copper(I) dicyanamide in Cmcm was studied in HSE06+D3, where its theoretical max. energy gap near EF equals 3.874 eV and its theoretical occupied-unoccupied gap equals 3.874 eV.

Within HSE, gadolinium at the calcium position (GdCa) in fluorite calcium fluoride (1 out of 8) is found to have a theoretical max. energy gap near EF of 8.615 eV, a theoretical occupied-unoccupied gap of 0.073 eV, a total spin moment ms of the cell of 7.998 Bohr magnetons and a max. atomic spin moment ms of 7.258 Bohr magnetons. Measurements on undoped CaF2 (Fm-3m) find a band gap of 12.5 eV.

A neutral gallium vacancy (VGa) (site 1 of 2) in Ga2AlN3 in C222_1 (cell size N_atoms = 48) was studied in evGW@r2SCAN, where its theoretical max. energy gap near EF equals 1.877 eV and its theoretical occupied-unoccupied gap equals 1.765 eV. When Ga2AlN3 (alloy, P63mc) is measured, the band gap is 4.09 eV (film, photoluminescence peak).

Neutral interstitial cobalt (Co_i) in SrCoAsO6 in P312 (cell size N_atoms = 27) was studied in HSE, where its theoretical max. energy gap near EF equals 2.804 eV, its theoretical occupied-unoccupied gap equals 2.804 eV, its total spin moment ms of the cell equals 3 Bohr magnetons and its max. atomic spin moment ms equals 0.908 Bohr magnetons.

Within HSE, a neutral bismuth vacancy (VBi) in In2PBi in I-42d (cell size N_atoms = 32) is found to have a theoretical max. energy gap near EF of 0.292 eV and a theoretical occupied-unoccupied gap of 0.000 eV.

Within evGW0@r2SCAN, a neutral interstitial hydrogen atom (H_i) in CsNaPbF6 in P312 (cell size N_atoms = 27) (remark: doubtful) is found to have a theoretical max. energy gap near EF of 4.237 eV.

Within HSE, CdHg3ZnSe5 in Imm2 is found to have a theoretical max. energy gap near EF of 0.515 eV and a theoretical occupied-unoccupied gap of 0.515 eV.

Within HISS, wurtzite CdTe in P63mc is found to have a theoretical max. energy gap near EF of 1.938 eV and a theoretical occupied-unoccupied gap of 1.938 eV. Measurements on CdTe (P63mc) find a band gap of 1.47 eV (film, UV-Vis absorption).

Germanium at the oxygen position (Ge_O) (next to 2 V) in cubic hafnium pyrovanadate in Pa-3 (1 out of 28) was studied in r²SCAN, where its theoretical max. energy gap near EF equals 1.770 eV and its theoretical occupied-unoccupied gap equals 0.707 eV.

Within DSH, Co substituting for Ca in Ca2Ta2O7 in Fd-3m (1 in 8) (remark: doubtful) is found to have a theoretical max. energy gap near EF of 4.850 eV.

Within HSE, cadmium at the zinc position (CdZn) in BaCaZnS3 in Cmcm (1 out of 6) is found to have a theoretical max. energy gap near EF of 3.165 eV and a theoretical occupied-unoccupied gap of 3.165 eV.

Within r²SCAN, MgCu2P2O8 in C2 is found to have a theoretical max. energy gap near EF of 2.537 eV and a theoretical occupied-unoccupied gap of 1.191 eV.